Calculated properties

Within SCAN, HfSn3S7Se in R3m is found to have a hole mass (harmonic mean over directions) of 1.219 m_e. Within LDA, YIr₃Si₂ (yttrium iridium silicide) in P6/mmm is found to have a lowest optical phonon at the zone centre (negative if imaginary) of 46.70 cm⁻¹. Ir3CuAl4 in I4/mmm (I4/mmm order with 42% unlike pairs) was studied in SevenNet-l3i5 (machine-learned potential), where its energy relative to the P4/mmm order equals 17.66 meV/atom. Within PBEsol, Co3PdPt2 in Amm2 is found to have a volume of 12.9 Å³ per atom. Within TASK, K₂ZnCl₂Br₂ in I4/mmm (using the K₂CdCl₂Br₂ cell parameters) is found to have a calculated smallest direct gap of 4.676 eV. HgMoF₆ (mercury molybdenum fluoride) in R-3 was studied in MACE-MPA-0 (machine-learned potential), where its volume equals 26.0 Å³ per atom. In₃GaS₄ (indium gallium sulfide) in P3m1 was studied in r2SCAN+D4, where its calculated smallest direct gap equals 1.295 eV. WRh in Pmma was studied in HSE06, where its calculated band gap equals 0.00 eV. When WRh (phase not stated) is measured, the band gap is 0 eV (a metal, no gap). Cd₃Zn₂STe₄ in Cm was studied in PBEsol, where its electron effective mass equals 0.07 electron masses. Co4N in Pm-3m (at 12 GPa) was studied in LDA, where its density of states within about 0.2 eV of the Fermi level equals 1.427 states/eV per atom, its spin polarisation near the Fermi level equals -69.12 % and its largest spin moment on one atom equals 1.822 μB. Experiment gives Co4N (Pm-3m) an ordered moment of 1.48 μB (film, for Co, 300 K, XMCD). Within PBEsol, intermetallic W₂Ru₃Ni in Cm is found to have a formation energy of 0.14 eV per atom. Within r2SCAN, TiVCr₂N₄ (titanium vanadium chromium nitride) in Pmmm (under 4 GPa pressure) is found to have a lattice constant a of 2.947 Å, a lattice constant b of 4.177 Å, a lattice constant c of 5.899 Å, a density of 5.919 g/cm³, a mean distance to the nearest neighbour of 2.080 Å and a shortest distance from N to its first shell of neighbours of 2.072 Å. ScHfTaO₆ (scandium hafnium tantalum oxide) in P-31c ((0001) in-plane biaxial strain of -2.25%, no out-of-plane cell relaxation) was studied in r2SCAN, where its calculated band gap equals 4.11 eV. Within PBEsol, Cu₂Al₂Se₂TeS in P1 is found to have an electron effective mass of 0.15 electron masses. intermetallic Mg₂GdLi in I4/mmm was studied in HSEsol, where its magnetic moment equals 0.00 μB per atom. C8H18N2Te4 in C2/m was studied in r2SCAN+D3(BJ)-ATM, where its hole mass (harmonic mean over directions) equals 0.866 m_e. H₄Hg₂P₂BrCl in Pmm2 was studied in r2SCAN+D3(BJ), where its calculated band gap equals 3.03 eV. Within N12, Hf₂Ni₃Si₄ (hafnium nickel silicide) in P-3m1 is found to have a reflectance at 589 nm of 54.41 %, a refractive index at 589 nm of 4.016, an extinction coefficient at 589 nm of 3.174, a refractive index at 193 nm of 1.416 and an extinction coefficient at 193 nm of 2.634. Within MACE-MPA-0 (machine-learned potential), intermetallic Co₄Rh₅Zn in P4/mmm is found to have a bulk modulus of 205 GPa. Within PET-MAD-S 1.6 (machine-learned potential), HgPb4SSe4 in I4/m is found to have a formation energy of -0.56 eV per atom. Within r2SCAN, bismuth nickelate in R3c (under uniaxial strain of +2% in the [0001] direction, other dimensions fixed) is found to have an energy relative to the unstrained cell of 2.273 meV/atom and a uniaxial stress, positive in tension of 3.712 GPa. Within LDA, BaSBr in Immm (remark: doubtful: it includes the strain energy of another functional's geometry) is found to have a formation energy of -2.02 eV per atom. Ga₃BN₂As₂ in Pm was studied in PBEsol, where its volume equals 14.4 Å³ per atom. Within LDA, intermetallic UOsGa₅ in P4/mmm (+3% biaxial strain parallel to (100)) is found to have a volume of 17.9 Å³ per atom.